{"formula": "ScCo2Si2", "sg": "I4/mmm, #139", "xc": "r2SCAN, with faces that a learned potential relaxed and DFT didn't", "formation energy of a 5 nm nanoparticle from MLIP-relaxed slabs (no DFT relaxation) [eV per atom]": -0.474}
{"formula": "Nb4CoSi", "sg": "P4/mcc, #124", "case": "(211) face", "xc": "r²SCAN", "DFT-r2SCAN adsorption energy of atomic fluorine [eV]": -2.212}
{"formula": "Sr2(O2)F2", "sg": "C2/m, #12", "case": "(001) face", "xc": "r2SCAN+rVV10", "E_vac − E_VBM [eV]": 4.86}
{"formula": "calcite LuBO3", "sg": "R-3c, #167", "xc": "an estimate of Ce³⁺'s light (PBEsol ΔSCF and a learned potential's force constants, scaled to measurement)", "estimated E_em (Ce³⁺, 5d→4f) [eV]": 3.61}
{"formula": "ordered Hf0.25Ti0.75N", "sg": "Pm-3m, #221", "xc": "r²SCAN", "bulk elastic modulus [GPa]": 287}
{"formula": "InAsS4", "sg": "I-4, #82", "case": "Cr atom occupying an As lattice site", "xc": "r2SCAN+rVV10, against HSE06's band edges", "donor energy level below the bottom of the conduction band [eV]": 2.25, "acceptor ionization energy ΔE_A from the valence band edge [eV]": 1.55, "depth of the defect's deepest level from the nearer band edge [eV]": 1.39}
{"formula": "CuAl2-type Ta2Ni", "sg": "I4/mcm, #140", "case": "(211) face", "xc": "r²SCAN", "remark": "on (211), next to Ta", "r2SCAN CH4* dissociation barrier [eV]": 0.59, "energy barrier for dissociating gaseous CH4 on the surface (r²SCAN) [eV]": 0.315, "r2SCAN final-state (FS) energy of CH4 split into neighbouring adsorbates [eV]": -0.75, "r²SCAN transition state energy for dissociative chemisorption of CH4 [eV]": 0.31}
{"formula": "Cs3OCl", "sg": "Pnma, #62", "xc": "HSE", "calculated bandgap energy [eV]": 3.06}
{"formula": "LaHgGa", "sg": "P-6m2", "case": "(11-22) surface", "xc": "r²SCAN", "E_surf [J/m²]": 0.81}
{"formula": "Mg6TiO8", "sg": "Fm-3m", "xc": "r²SCAN", "density [g/cm^3]": 3.57, "energy above the lowest-energy combination of other phases [meV per atom]": 32, "atomization energy per atom [eV per atom]": 5.54}
{"formula": "TiPd6Bi", "sg": "P4/mmm, #123", "xc": "r2SCAN+rVV10", "E_form [eV per atom]": -0.45}
{"formula": "Zr6Cu16Al7", "sg": "Fm-3m, #225", "xc": "r²SCAN", "v_F (rms) [10⁵ m/s]": 2.43, "plasma energy along the a direction [eV]": 2.07, "plasma frequency along the b axis [eV]": 2.07, "intraband plasma frequency for c-axis polarisation [eV]": 2.07}
{"formula": "ordered Cd0.75Zn0.25Se", "sg": "P-43m, #215", "xc": "r2SCAN+rVV10", "minimum energy separation to the next conduction band for states near the CBM [eV]": 2.15, "minimum directional electron effective mass [mₑ]": 0.11, "electron effective mass in the heaviest direction [mₑ]": 0.11, "energy separation between the CBM and the opposite-spin conduction band edge [eV]": 0.00, "vertical energy gap from the conduction band edge to the next band up [eV]": 2.23, "minimum VB1–VB2 splitting over states near the VBM [eV]": 0.00}
{"formula": "ZrAsS", "sg": "Immm", "case": "(011) surface", "xc": "r2SCAN+rVV10", "E_surf [J/m²]": 0.81}
{"formula": "HfTi2O", "sg": "Cmmm, #65", "case": "(100) face", "xc": "r2SCAN+rVV10", "E_surf [J/m²]": 2.26}
{"formula": "HfSiTe4", "sg": "Cmc21", "xc": "rev-vdW-DF2", "average volume per atom [A^3/atom]": 28.6}
{"formula": "MnFe2Co3", "sg": "P4/mmm", "xc": "r²SCAN", "calculated bandgap energy [eV]": 0.00}
{"formula": "WMoNiP3", "sg": "C2/m, #12", "xc": "r²SCAN", "density [g/cm^3]": 8.53, "energy above the lowest-energy combination of other phases [meV per atom]": 65, "atomization energy per atom [eV per atom]": 5.24, "DOS at the Fermi level [per eV per atom]": 0.41}
{"formula": "10H-SiC", "sg": "P3m1", "case": "interstitial Mg", "xc": "r2SCAN, against HSE06's band edges", "donor energy level below the bottom of the conduction band [eV]": 0.15, "depth of the defect's deepest level from the nearer band edge [eV]": 0.31}
{"formula": "Hf3Te4", "sg": "C2/m", "xc": "r2SCAN+rVV10", "density [g/cm^3]": 9.45, "energy above the lowest-energy combination of other phases [meV per atom]": 21, "atomization energy per atom [eV per atom]": 5.16, "DOS at the Fermi level [per eV per atom]": 0.41}
{"formula": "Hf3Ge2", "sg": "P4/mbm, #127", "case": "(100) face", "xc": "r²SCAN", "remark": "on (100), next to Hf", "r2SCAN H2O* dissociation barrier [eV]": 0.06, "r²SCAN transition state energy for dissociative chemisorption of H2O [eV]": -1.074, "r2SCAN final-state (FS) energy of H2O split into neighbouring adsorbates [eV]": -3.39}
{"formula": "Ti2VPd", "sg": "Fm-3m, #225", "xc": "r²SCAN", "maximum on-site magnetic moment [Bohr magnetons]": 1.77, "volume magnetization μ_0M [T]": 0.23, "magnitude of the spin polarization at the Fermi level [%]": 36, "ferromagnetic stabilization energy relative to the lowest competing magnetic order [meV per magnetic atom]": 95}
{"formula": "NaCrF4", "sg": "P21/c, #14", "xc": "a search for hops corrected in HSE06 (with a learned potential, which alone relaxed some or all structures)", "remark": "here with no correction for the supercell's size", "activation energy for fluorine migration by the vacancy mechanism along the most favourable path, calculated with HSE06 [eV]": 0.495}
{"formula": "AlHf4N3", "sg": "P63/mmc, #194", "xc": "r2SCAN+rVV10", "E_form [eV per atom]": -1.61}
{"formula": "SrZnAsF", "sg": "P4/nmm, #129", "xc": "HSE", "p-type Fermi surface complexity factor calculated with the HSE06 hybrid functional": 3.0, "smallest principal hole effective mass (HSE06) [mₑ]": 0.36, "smallest HSE06-calculated vertical energy distance from the hole band to the next band near the VB edge [eV]": 0.18, "assured HSE06 complexity factor for holes": 3.0, "assured DOS mass m_d* for holes from HSE06 [mₑ]": 1.10}
{"formula": "CuGaTeSe", "sg": "I212121, #24", "case": "Ni atom occupying a Cu lattice site", "xc": "r2SCAN+rVV10, against HSE06's band edges", "depth of the defect's deepest level from the nearer band edge [eV]": 0.38, "donor energy level below the bottom of the conduction band [eV]": 0.84, "acceptor ionization energy ΔE_A from the valence band edge [eV]": 1.06, "classical energy barrier to non-radiative capture at the defect [eV]": 1.44, "acceptor PL peak energy [eV]": 0.75}
{"formula": "YCoNi", "sg": "Imma", "case": "(011) surface", "xc": "r²SCAN", "DFT-r2SCAN adsorption energy of atomic hydrogen [eV]": -0.97, "DFT-r2SCAN adsorption energy of atomic nitrogen [eV]": -1.80, "difference in adsorption energies (H minus N) at the r²SCAN level [eV]": 0.84}
{"formula": "PtS2", "sg": "P-3m1, #164", "case": "Fe at an interstitial site", "xc": "the study of a defect (r2SCAN+rVV10, against HSE06's band edges)", "E_form (mid-gap Fermi level, growth conditions favoring the defect) [eV]": 1.63, "interstitial formation energy at mid-gap (elemental reference) [eV]": 0.51}
{"formula": "SiSe2", "sg": "P42/nmc", "case": "(001) surface", "xc": "band alignment (HSE06, as a correction to r2SCAN+rVV10)", "HSE06 minimum band offset relative to rutile TiO2 [eV]": -2.96, "hole barrier height from rutile TiO2 (HSE06) [eV]": -2.96, "HSE06 conduction band offset at the most stable surface relative to rutile TiO2 [eV]": 1.37}
{"formula": "CaIr2Si", "sg": "I41/amd, #141", "xc": "r²SCAN", "E_form [eV per atom]": -0.83}
{"formula": "B2 ScCo", "case": "spin polarization neglected", "xc": "r²SCAN", "average volume per atom [A^3/atom]": 14.9, "experimental value": "ScCo (Pm-3m): volume 15.55 Å³/atom (diffraction)"}
{"formula": "ZnGeO3", "sg": "C2/c, #15", "xc": "r²SCAN", "remark": "with most of the surface rearranged", "elongation of the equilibrium crystal habit": 1.28, "flatness of the equilibrium crystal habit": 1.35, "proportion of the equilibrium particle surface occupied by the dominant facet type [%]": 42, "weighted surface energy of the Wulff shape [J/m²]": 0.91, "formation energy E_f of 5 nm NPs [eV per atom]": -1.651, "sphericity (Wulff construction)": 0.878}